Sc2Rh4ZnGa [P4/mmm] by DFT-r2SCAN → frequency-pressure slope of the highest phonon mode 2.6 cm-1/GPa, −d ln ω_max/d ln V 1.52, lowest mode Grüneisen constant from 50 cm-1 upwards 1.2, bulk modulus of elasticity 174 GPa
cubic Laves phase LaIr2 by DFT-r2SCAN → frequency-pressure slope of the highest phonon mode 3.2 cm-1/GPa, −d ln ω_max/d ln V 3.14, lowest mode Grüneisen constant from 50 cm-1 upwards -1.2, bulk modulus of elasticity 186 GPa
YCoGe2 [Cmcm] by DFT-r2SCAN → frequency-pressure slope of the highest phonon mode 3.8 cm-1/GPa, −d ln ω_max/d ln V 1.33, lowest mode Grüneisen constant from 50 cm-1 upwards 0.8, bulk modulus of elasticity 113 GPa
NiAs-type AlP [P63/mmc] by DFT-r2SCAN → frequency-pressure slope of the highest phonon mode 4.4 cm-1/GPa, −d ln ω_max/d ln V 1.08, lowest mode Grüneisen constant from 50 cm-1 upwards 1.08, bulk modulus of elasticity 113 GPa; vs experiment: AlP (F-43m): bulk modulus 95 GPa
stibioclaudetite (SbAsO3) by r²SCAN+rVV10 → frequency-pressure slope of the highest phonon mode 1.5 cm-1/GPa, −d ln ω_max/d ln V 0.04, lowest mode Grüneisen constant from 50 cm-1 upwards -0.24, bulk modulus of elasticity 24 GPa
Nd2Mo2O7 [I41/a] by r²SCAN+U → frequency-pressure slope of the highest phonon mode 4.3 cm-1/GPa, −d ln ω_max/d ln V 1.18, lowest mode Grüneisen constant from 50 cm-1 upwards 0.48, bulk modulus of elasticity 191 GPa
orthorhombic perovskite LaGaO3 by DFT-r2SCAN → frequency-pressure slope of the highest phonon mode 7.7 cm-1/GPa, −d ln ω_max/d ln V 1.94, lowest mode Grüneisen constant from 50 cm-1 upwards -6.0, bulk modulus of elasticity 178 GPa; vs experiment: bulk modulus 172 GPa (isothermal equation of state from diffraction to 2.2 GPa)
BaAuGa [P213] by DFT-r2SCAN → frequency-pressure slope of the highest phonon mode 7.6 cm-1/GPa, −d ln ω_max/d ln V 1.97, lowest mode Grüneisen constant from 50 cm-1 upwards 0.6, bulk modulus of elasticity 52 GPa
SrB6 [Pm-3m] by DFT-r2SCAN → frequency-pressure slope of the highest phonon mode 10.2 cm-1/GPa, −d ln ω_max/d ln V 1.28, lowest mode Grüneisen constant from 50 cm-1 upwards 0.15, bulk modulus of elasticity 153 GPa
Cs3Ga2F9 [P63/mmc] by DFT-r2SCAN → frequency-pressure slope of the highest phonon mode 6.9 cm-1/GPa, −d ln ω_max/d ln V 0.29, lowest mode Grüneisen constant from 50 cm-1 upwards -0.19, bulk modulus of elasticity 25 GPa
Nd2HgO4 [C2/m] by DFT-r2SCAN → frequency-pressure slope of the highest phonon mode 4.1 cm-1/GPa, −d ln ω_max/d ln V 0.63, lowest mode Grüneisen constant from 50 cm-1 upwards -0.3, bulk modulus of elasticity 103 GPa
CaLu2O4 [Cmcm] by DFT-r2SCAN → frequency-pressure slope of the highest phonon mode 5.5 cm-1/GPa, −d ln ω_max/d ln V 1.24, lowest mode Grüneisen constant from 50 cm-1 upwards 0.0, bulk modulus of elasticity 142 GPa